Simulation summary

Task: estimate the LDA result for Li8GeO6 [P63cm].
Answer: enthalpy of formation -2.2 eV per atom

Q: What does PBEsol give for ZrHfCN [P3m1]?
A: The enthalpy of formation is -1.3 eV per atom.

Q: What does PBEsol give for ZnBe3S3Se [R3m]?
A: The enthalpy of formation is -0.9 eV per atom.

Q: What does revTPSS give for In2TlAlSb4 [P-4m2] (remark: doubtful: it includes the strain energy of another functional's geometry)?
A: The enthalpy of formation is 0.0 eV per atom.

Q: What does PBE give for Fe3Ru3Sc2C2 [P-4m2]?
A: The enthalpy of formation is -0.2 eV per atom.

Task: estimate the rVV10 result for Zn2Sn3MgO6 [P3m1].
Answer: enthalpy of formation -1.5 eV per atom

Task: estimate the SevenNet-l3i5 (machine-learned potential) result for Zn4InAlO7 [P63/mmc].
Answer: enthalpy of formation -1.8 eV per atom

Task: estimate the r²SCAN result for Nb2TiHfN4 [Pmm2].
Answer: enthalpy of formation -1.6 eV per atom

Task: estimate the PET-OMat-S (machine-learned potential) result for Ni2Ir2SiGe [P3m1].
Answer: enthalpy of formation -0.2 eV per atom

Q: What does PBE give for NiAs-type TiSb [P63/mmc]?
A: The enthalpy of formation is -0.5 eV per atom.
As measured, it has a formation enthalpy of -127 kJ/mol (give or take 0.025, at 298 K, by direct synthesis calorimetry).

Q: What does SevenNet-0 (machine-learned potential) give for Mn2FeCo9 [P4/mmm]?
A: The enthalpy of formation is 0.0 eV per atom.

Task: estimate the r²SCAN result for SnSi4Ge5 [I-4m2].
Answer: enthalpy of formation 0.1 eV per atom

Task: estimate the LDA result for PtGe [P-3m1] (remark: doubtful: it includes the strain energy of another functional's geometry).
Answer: enthalpy of formation -0.1 eV per atom
In experiments on PtGe (Pnma), the formation enthalpy is -90.79 kJ/mol (direct synthesis calorimetry).

Q: What does LDA give for PbSiP2 [R3m] (remark: doubtful: it includes the strain energy of another functional's geometry)?
A: The enthalpy of formation is 0.1 eV per atom.

Q: What does WC give for SrCaGe2O6 [P4/mmm] (remark: doubtful: it includes the strain energy of another functional's geometry)?
A: The enthalpy of formation is -2.3 eV per atom.

Task: estimate the MACE-MPA-0 (machine-learned potential) result for InHg2AgY4 [R-3m].
Answer: enthalpy of formation -0.5 eV per atom

Q: What does SevenNet-l3i5 (machine-learned potential) give for Au2S3 [Fdd2]?
A: The enthalpy of formation is 0.1 eV per atom.

Q: What does PET-OMat-S (machine-learned potential) give for MgAl2 [Cmmm]?
A: The enthalpy of formation is 0.0 eV per atom.

Q: What does revTPSS give for InSbSTe2 [R3m] (remark: doubtful: it includes the strain energy of another functional's geometry)?
A: The enthalpy of formation is 0.0 eV per atom.

Q: What does LAK give for PbGe3 [R3m]?
A: The enthalpy of formation is 0.2 eV per atom.

Q: What does PBE+rVV10L give for TiHfSe4 [Imma]?
A: The enthalpy of formation is -1.2 eV per atom.

Task: estimate the PBE result for TaMoC2 [P-3m1].
Answer: enthalpy of formation -0.1 eV per atom

Task: estimate the MACE-MPA-0 (machine-learned potential) result for Ge4N4OS [Cm].
Answer: enthalpy of formation -0.3 eV per atom

Q: What does SevenNet-0 (machine-learned potential) give for TaSi5C4Ge2 [P3m1]?
A: The enthalpy of formation is 0.1 eV per atom.